First-principles data

Crystal; Space group; Case; Theory; Result; experiment
Fr2Se; -; (110)-cut slab, about 15 Å thick, with K for the outermost Fr; HSE12; computed E_gap 2.24 eV; -
Zr3Pt2Se10; C2/m; -; PET-MAD-S 1.6+D3(BJ) (machine-learned potential); bulk modulus B_0 33 GPa; -
CrBaP2O7; P-1; Ga_Cr center, 1 in 4; r²SCAN+rVV10; "computed width of the largest electronic gap close to E_F 1.119 eV; computed energy separation between the highest filled and lowest empty states 1.119 eV"; -
PbCsI3 (110) surface; Cmcm; 9.0 Å film; mTASK; ionization potential (IP) 5.89 eV; PbCsI3 (orthorhombic perovskite, Pnma): ionisation energy 6.25 eV (film, UPS with fitted band onset)
Al7Ba2Ge; P-4m2; Pb_Al center (site 3 of 5), 1 in 28; PET-MAD-S 1.6 (machine-learned potential); substitution energy 0.14 eV; -
AlMo4Nb5 (101) surface; P4/mmm; 9.5 Å film; MS-B86bl; vacuum work function 3.59 eV; -
PdZr2Si2; P4/mbm; neutral Pd_Zr center, 40-atom cell, from the pure elements; r2SCAN meta-GGA; defect formation energy 1.78 eV; -
NbHfO4; P-42_1m; neutral V_O center (next to 2 Hf and 1 Nb), 24-atom cell; r²SCAN+D3(BJ); density of states N(E) averaged over approximately E_F ± 0.4 eV 0.392 states/eV per atom; -
TlAuBr4; C2/m; Ga_Tl center, 20% Ga; r²SCAN+rVV10; "a-axis lattice constant 7.680 Å; cell parameter along the b axis 12.89 Å; cell length c 4.131 Å; avg. dopant–NN distance (8 neighbors) 3.301 Å; change in average atomic volume -1.014 %"; -
Sn2Pt3; Cmcm; In_Sn center (7-fold site), 1 in 12; DFT (PBEsol); substitution energy 0.39 eV; -
CoWGe2Si2; P4/mmm; Ga_Si center, 12.5% Ga; WC; density of states N(E) averaged over approximately E_F ± 0.4 eV 0.321 states/eV per atom; -
AgCo2Ir (11-20) surface; R-3m; 6.6 Å film; r2SCAN meta-GGA; net spin moment 1.07 μB/atom; -